Calculations on cubic GaSc₃O (Pm-3m) with DFT (r2SCAN) yield a volume of 16.3 Å³ per atom.

With r²SCAN+rVV10, we obtain for rhombohedral Sn₄AgSe₈ (R-3m) a volume of 25.9 Å³ per atom.

Calculations on orthorhombic Fe₂Ti₄As₃(131) surface (Amm2) with DFT (r2SCAN) yield a surface energy of 1.48 J/m².

With hybrid DFT (HSE06), we obtain for tetragonal ZnCa₂AsN (P4/mmm) a volume of 18.6 Å³ per atom.

With DFT (r2SCAN), we obtain for cubic GeV₂O₇ (Pa-3) a bulk modulus of 62 GPa.

With DFT (r2SCAN), we obtain for monoclinic SnCu₅ (C2/m) a volume of 13.1 Å³ per atom.

Calculations on orthorhombic TiBi₂O₅ (Cmc2₁) with HSE06, on the structure from r²SCAN+rVV10 yield an electronic permittivity in HSE06 of 4.92.

Calculations on tetragonal CoFe₈(101) surface (I4/mmm) with DFT (r2SCAN) yield a work function of 3.99 eV.

With r²SCAN+U, we obtain for Sr2MnWO6 (P21/c) a volume of 13.0 Å³ per atom. Experimentally, it has a volume of 12.92 Å³/atom (diffraction).

Calculations on tetragonal Zn₄Pt₂Ca (P4₂/mnm) with DFT (r2SCAN) yield a root-mean-square Fermi velocity of 9.04 10⁵ m/s, a plasma frequency along a of 5.30 eV, a plasma frequency along b of 5.30 eV and a plasma frequency along c of 6.90 eV.

Calculations on Zn2Ge2AsP3 (C2) (temperature: 300) with Boltzmann equation in PET-MAD, on a structure that the potential relaxed and DFT didn't yield a share of the lattice thermal conductivity that is tunnelling between modes at 300 K by the Boltzmann equation in a learned potential of 0.00 %, a share of the heat-carrying phonons' scattering that is by four-phonon collisions at 300 K by the Boltzmann equation in a learned potential of 8.0 %, a free path beyond which half of the heat is carried at 300 K by the Boltzmann equation in a learned potential of 298.1 nm, a lattice thermal conductivity along a at 300 K by the Boltzmann equation in a learned potential of 27.44 W/(m K), a lattice thermal conductivity along b at 300 K by the Boltzmann equation in a learned potential of 26.19 W/(m K) and a lattice thermal conductivity along c at 300 K by the Boltzmann equation in a learned potential of 28.59 W/(m K).

Calculations on tetragonal Hf₂Ba₃O₇ (I4/mmm) with hybrid DFT (HSE06) yield a calculated band gap of 5.21 eV.

Calculations on orthorhombic Ni₄MgO₈ (Imm2) with r²SCAN+U yield a calculated band gap of 0.37 eV.

Calculations on orthorhombic Ba₄KO₅ (Immm) with r²SCAN+rVV10, from the optical spectrum yield a plasma energy of the free electrons of 2.08 eV.

Calculations on α-Tb₂S₃ with HSE06+D3 yield a density of 6.63 g/cm³ and an energy above competing phases of -65 meV/atom. When it is measured, the density is 6.35 g/cm³ (orthorhombic).

Calculations on hexagonal Mo₃NaSe₃ (P6₃/m) with r²SCAN+rVV10 yield a bulk modulus of 47 GPa.

Calculations on the (201) surface of HfZr5Si4 (P4/m) with DFT (r2SCAN) yield a work function of 4.01 eV.

With linear response in r²SCAN, we obtain for BaIn2Ge2 (P-3m1) an electron-phonon coupling λ of 0.11.

Calculations on monoclinic VAl₂O₅ (C2/c) (temperature: 300) with Boltzmann equation in r²SCAN+U (remark: without scattering by spins) yield a mean lattice thermal conductivity in r2SCAN+U at 300 K of 14.91 W/(m K), a lattice thermal conductivity in its worst direction at 300 K by the Boltzmann equation in r2SCAN+U of 14.43 W/(m K) and a ratio of the best direction's lattice thermal conductivity to the worst's at 300 K by the Boltzmann equation in r2SCAN+U of 1.10.

Calculations on orthorhombic AlMgBO₄(100) surface (Pnma) with DFT (r2SCAN) yield an ionization potential of 5.11 eV.

Calculations on monoclinic Cr₂MnK₂S₆ (C2/m) with hybrid DFT (HSE06) yield a calculated band gap of 1.26 eV.

With DFT (r2SCAN), we obtain for tetragonal GaCd₂CuSe₄ (I-42m) a formation energy of -0.65 eV per atom.

Calculations on tetragonal Pd₆MnMg₂ (P4₂/mnm) with DFT (r2SCAN) yield a bulk modulus of 137 GPa.

With DFT (r2SCAN), we obtain for rhombohedral Cr₂Ta₂C₃ (R-3m) a width of the hyperbolic range of photon energy of 0.00 eV, a chroma C* of 10, a lightness L* of 83, a redness a* of 1, a yellowness b* of 10 and a least plasma energy over polarisations of 0.75 eV.